## Hg4ZnSe2Te3 (R3m), under biaxial strain of -3% in the (11-20) plane, other dimensions fixed
r²SCAN results
total energy per atom referenced to zero strain: 19.44 meV atom⁻¹
mean in-plane normal stress in the tension-positive convention: -3.490 GPa

## La2YInN (P4/mmm)
r²SCAN results
bulk modulus B_0: 76 GPa

## A15 Ta3Au (Pm-3n), uniaxially strained by +1% along [001]
MACE-MPA-0 (machine-learned potential) results
remark: without LO-TO splitting
ω_max(Γ): 89 cm⁻¹

## Au2InGaTe4 (I-42m), cell parameters taken from Ag2InGaTe4
GGA-PBEsol results
remark: without LO-TO splitting
ω_max(Γ): 197 cm⁻¹

## MgAlB4 (P6/mmm), 1/1 superlattice
HISS results
computed E_gap: 0.00 eV
observed: MgAlB4 (phase not stated): band gap 0 eV (a metal, no gap)

## BeCd4S2Te3 (R3m)
GGA-PBEsol results
formation energy from the elements: -0.44 eV atom⁻¹

## CuPt-ordered GaAlAs2, (0001) in-plane biaxial strain of -0.75%
GGA-PBEsol results
computed E_gap: 0.88 eV

## CsYLuF7 (Amm2)
r²SCAN results
atomic volume: 17.3 Å³/atom

## Sr2Ga3Al (Cm)
GGA-PBEsol results
crystal density: 4.940 g/cm^3
mean nearest-neighbour distance: 2.841 angstrom
lattice parameter a: 10.83 angstrom
lattice parameter b: 4.685 angstrom
lattice parameter c: 7.663 angstrom
β (conventional cell): 134.6 degrees

## Mg2Cd3Se2Te3 (Imm2), at 4 GPa
DFT-LDA results
computed E_g (direct): 1.055 eV

## V3Cr4W5 (Imm2)
SevenNet-0 (machine-learned potential) results
bulk modulus B_0: 291 GPa

## Cd2Cl3Br (Pmm2)
DFT-LDA results
atomic volume: 24.5 Å³/atom

## BaNi2Ga2 (I4/mmm)
GGA-PBEsol results
(ρλ)_c: 19.09 10⁻¹⁶ Ω m²

## Na2MoBr6 (R-3), -4.5% strain along the [11-20] axis, no transverse cell relaxation
r2SCAN+rVV10 results
magnetization M: 0.22 μ_B/atom

## SrB2ZrS3O3 (P1)
PBE0-1/3 results
remark: without LO-TO splitting
ω_max(Γ): 1275 cm⁻¹

## Pd6In3Tl2Ga (Cmmm)
HSE12s results
near-Fermi-level density of states (DOS, window half-width ≈ 0.4 eV): 0.276 states/eV per atom

## YAl3Si2O10 (Pnn2)
r²SCAN results
remark: doubtful
orientationally averaged effective hole mass (harmonic average): 2.514 m_e

## orthorhombic LaGaO3 (Pnma)
HSE results
computed E_gap: 5.54 eV
observed: band gap 4.4 eV

## Na2CdSiS2Se2 (Fmm2)
rSCAN results
computed E_gap: 1.62 eV

## LaCuSi (P63/mmc), cell parameters taken from LaZnSi
HSE results
computed E_gap: 0.00 eV

## HfCuSn (P63mc), +2% uniaxial strain along [1-100], other dimensions held
r²SCAN results
near-Fermi-level density of states (DOS, window half-width ≈ 0.2 eV): 0.352 states/eV per atom
total energy per atom referenced to zero strain: 4.657 meV atom⁻¹
axial stress under uniaxial loading (tensile positive): 3.935 GPa

## V5Pd (P4/mmm)
HSE results
near-Fermi-level density of states (DOS, window half-width ≈ 0.2 eV): 0.681 states/eV per atom
C11: 314.0 GPa
C12: 161.2 GPa
C13: 153.2 GPa
C33: 311.8 GPa
C44: -87.55 GPa

## chalcopyrite CuInS2 (I-42d), under biaxial strain of +3% in the (001) plane, other dimensions fixed
HSE results
computed E_gap: 1.14 eV
observed: unstrained CuInS2 (chalcopyrite, I-42d): band gap 1.55 eV

## Nb5Mo (P4/mmm)
AM05 results
near-Fermi-level density of states (DOS, window half-width ≈ 0.2 eV): 1.137 states/eV per atom

## Sc4O4I3Br (Cm)
MACE-MPA-0+D3(BJ) (machine-learned potential) results
Voigt–Reuss–Hill shear modulus: 21.41 GPa
Young's modulus E in the Hill approximation: 53.64 GPa
maximum phonon frequency at Γ (simulation cell): 556.0 cm⁻¹
polycrystalline Poisson's ratio ν (Hill average): 0.253

## NaLi2Tl2Br5 (Cm)
HSE results
atomic volume: 29.6 Å³/atom

## YMoO4 (C2/c)
r²SCAN results
atomic volume: 12.2 Å³/atom

## ScZrTi2P2 (I4mm)
GGA-PBEsol results
atomic volume: 16.0 Å³/atom

## Cd3HgMn2Te6 (P3m1)
PBEsol+SOC results
remark: not the ground state
magnetization M: 0.83 μ_B/atom

## Nb2TaIr (P42/mmc)
WC results
near-Fermi-level density of states (DOS, window half-width ≈ 0.2 eV): 0.620 states/eV per atom

## BiSO (I4/mmm)
GGA-PBEsol results
Voigt–Reuss–Hill shear modulus: 17.92 GPa
Young's modulus E in the Hill approximation: 50.04 GPa
C11: 147.5 GPa
C12: 86.99 GPa
C13: 39.88 GPa

## MnPt2Ga (Fm-3m)
r²SCAN results
near-Fermi-level density of states (DOS, window half-width ≈ 0.2 eV): 0.449 states/eV per atom
avg. Fermi velocity v_F: 7.523 10⁵ m/s
spin polarization near E_F: -17.79 %
largest on-site spin moment: 4.113 Bohr magnetons